DFT (r2SCAN) gives PtAuAg<sub>2</sub> in R-3m (-1.2% [0001] uniaxial strain) an electronic density of states near the Fermi level (within about 0.2 eV) of 0.328 states/eV per atom, an average band velocity magnitude at E<sub>F</sub> of 9.997 10⁵ m/s and a σ (uniaxial, tension positive) of -1.833 GPa.
DFT (r2SCAN) predicts that CaSiF₆ in #148 (remark: doubtful: it relaxed to a cell whose proportions differ from the given one's by over 8%) has a calculated minimum direct energy gap of 8.830 eV.
PET-MAD-S 1.6 (machine-learned potential) predicts that ZrGa<sub>6</sub> in Fm-3m has a lowest zone-center optical phonon frequency (negative if imaginary) of 54.55 cm⁻¹.
PET-OMat-S (machine-learned potential) gives NbIrGe in P-42m an enthalpy of formation of -0.37 eV/atom.
PBEsol+DMFT gives FeIr<sub>4</sub>Mg<sub>3</sub> in P4/mmm a largest long-lived d-shell local moment in the paramagnetic state of 2.602 μB and a maximum equal-time d-shell moment of 2.835 μB.
hybrid DFT (HSE06) gives SrAgSn in P-6m2 an enthalpy of formation of -0.55 eV/atom.
DFT (r2SCAN) gives ordered Sn<sub>1.5</sub>Si<sub>1.5</sub>C<sub>4</sub> in R3m (3 GPa) a volume change of -1.642 %.
DFT (r2SCAN) gives CsKCdPb in Ama2 a θ<sub>D</sub> from the mean sound velocity of 101.5 K.
DFT (r2SCAN) gives Au<sub>4</sub>AgGa in Cmmm a calculated bandgap energy of 0.00 eV.
DFT (r2SCAN) predicts that TiMoCu<sub>4</sub>Ag<sub>2</sub> in P-4m2 has an enthalpy of formation of 0.41 eV/atom.
Experiment gives C14H10 (P21) at ambient pressure a highest zone-centre phonon of 3088 cm⁻¹ (295 K, Raman scattering). rVV10 predicts that phenanthrene (C<sub>14</sub>H<sub>10</sub>) (6 GPa) (remark: doubtful: the cell isn't fully relaxed; without LO-TO splitting) has a highest-frequency Γ mode without LO–TO splitting of 3198 cm⁻¹.
Experimentally, C3H6N2S (P21/c) at ambient pressure has a volume of 9.55 Å³/atom (120 K, diffraction). HSE06+D3(BJ) gives C3H6N2S in P21/c (at 1 GPa) a V/N of 8.8 Å^3/atom.